[PBEsol] hexagonal WC (P-6m2): bulk modulus = 410 GPa [experimental value: bulk modulus = 397 GPa (powder, synchrotron XRD in a diamond anvil cell)]
[PBEsol] SrAl₂ (Fd-3m, #227), constrained to the BaAl₂ lattice: bulk modulus = 38 GPa